Zr₃Si₃N₈ (C2) by PET-OMAD-S+D3(BJ) (machine-learned potential) -> bulk modulus 173 GPa
V₃HfO₈ (Pm) by DFT-PBEsol -> volume 16.4 Å³/atom
InSc₂N₃ (C2/m), -1.6% biaxial strain in the (001) plane by DFT (LDA) -> mean electron effective mass 0.38 m_e
rhombohedral BTO (R3m) by rigid-ion Morse (force field) (remark: doubtful) -> volume 12.8 Å³/atom; vs expt.: volume 12.85 Å³/atom (diffraction)
akimotoite (magnesium metasilicate), +1.5% biaxial strain in the (0001) plane by DFT-PBEsol -> energy relative to the unstrained cell 6.277 meV/atom, mean in-plane stress, positive in tension 7.844 GPa
Cs2TaNbS6 (Fm-3m) by RPBE -> theoretical band gap 0.00 eV
zincite (zinc oxide) by PW91 -> volume 12.2 Å³/atom; vs expt.: volume 11.90 Å³/atom (298 K, diffraction)
hafnium carbide (P6₃mc), -1.5% biaxial strain in the (0001) plane by GW (G₀W₀@PBE) -> theoretical band gap 1.01 eV
KHP₂O₆ (R32) by HSE06@PBE -> theoretical band gap 2.00 eV
TiZrBa₂O₆ (Fm-3m), +1.5% uniaxial strain along [110] by DFT-PBEsol -> lowest optical phonon at the zone centre (negative if imaginary) 85.59 cm⁻¹
Co₃Rh (Pmm2), -3% uniaxial strain along [001] by DFT-PBE -> lattice constant a 2.631 Å, lattice constant b 4.146 Å, lattice constant c 4.296 Å, density 9.913 g/cm³, mean distance to the nearest neighbour 2.488 Å, shortest distance from Co to its first shell of neighbours 2.460 Å
face-centered cubic aluminum by DFT-PBE -> density of states within about 0.2 eV of the Fermi level 0.394 states/eV per atom, mean Fermi velocity 15.04 10⁵ m/s, shear modulus (Hill average) 32.11 GPa, Young's modulus (Hill average) 84.83 GPa, elastic constant C11 115.5 GPa, elastic constant C12 60.59 GPa; vs expt.: shear modulus 27 GPa (99.5% pure), Young's modulus 71 GPa (in tension), C11 108 GPa (fcc, single crystal, 298 K), C12 61.9 GPa
InAu₂Ca (Fm-3m) by DFT-r2SCAN -> density of states within about 0.2 eV of the Fermi level 0.351 states/eV per atom, mean Fermi velocity 10.31 10⁵ m/s
ordered Hf₀.₇₅Zr₀.₂₅O₂ (P-4m2), +3% biaxial strain in the (110) plane by PET-OMAD-S (machine-learned potential) -> energy relative to the unstrained cell 22.65 meV/atom, mean in-plane stress, positive in tension 10.27 GPa
ordered Hf₀.₇₅Ti₀.₂₅O₂ (Pmm2) by LAK (remark: doubtful: it includes the strain energy of another functional's geometry) -> formation energy -3.76 eV/atom
gamma-TiAl (P4/mmm), -1.2% biaxial strain in the (100) plane by DFT (LDA) (remark: without LO-TO splitting) -> highest zone-center phonon frequency 330 cm-1
PdNiSi₂ (P2₁), +4.5% biaxial strain in the (100) plane by DFT-PBEsol -> density of states within about 0.2 eV of the Fermi level 0.241 states/eV per atom, energy relative to the unstrained cell 17.23 meV/atom, mean in-plane stress, positive in tension 2.805 GPa
GeSiO4 (Cmmm), -3% biaxial strain in the (001) plane by PET-OMat-S+D3(BJ) (machine-learned potential) -> volume 8.4 Å³/atom
Ga4Se3S, sheet by HSE06@PBE (remark: doubtful) -> electron affinity 3.52 eV
HfZrO4 (Pc) by DFT-PBE -> hole mass (harmonic mean over directions) 1.855 m_e
TaFeTe₄ (P2/m) by DFT (LDA) -> density of states within about 0.2 eV of the Fermi level 0.693 states/eV per atom, spin polarisation near the Fermi level -25.74 %, largest spin moment on one atom 1.215 μB
LaAu₃ (Fm-3m) by PBEsol+SOC (remark: doubtful) -> density of states within about 0.2 eV of the Fermi level 0.352 states/eV per atom
ZnAl2GeO6 (P-6m2), at 1.5 GPa by rev-vdW-DF2 -> density of states within about 0.2 eV of the Fermi level 0.083 states/eV per atom
AlTa₈TiC₆ (P-6m2), -2% uniaxial strain along [11-20] by PET-OMat-S (machine-learned potential) -> volume 12.9 Å³/atom
4H-silicon carbide by HSE06+D3(BJ) -> theoretical band gap 3.17 eV; vs expt.: band gap 3.2 eV (4H, 300 K)
B1 lead selenide by DFT-PBEsol -> volume 28.3 Å³/atom; vs expt.: volume 28.45 Å³/atom (120 K, diffraction)
HfTiO4 (I41/a) by PET-OMAD-S (machine-learned potential) -> volume 10.4 Å³/atom
FeCo (Pm-3m), +2% uniaxial strain along [111] by DFT-PBEsol (remark: doubtful) -> mean Fermi velocity 3.341 10⁵ m/s
Cd₂MgO₃ (P-3m1) by DFT-PBE -> lowest optical phonon at the zone centre (negative if imaginary) 87.69 cm⁻¹
OsZrBa₃O₇ (I4mm) by DFT-HSE06 -> net magnetic moment 0.17 μB/atom
Ba2Ni4Ge5 (Cmcm) by DFT-PBE -> lattice constant a 10.97 Å, lattice constant b 6.732 Å, lattice constant c 11.27 Å
ordered Hf₀.₅Zr₀.₅N (Fdd2) by DFT-PBEsol -> formation energy -1.89 eV/atom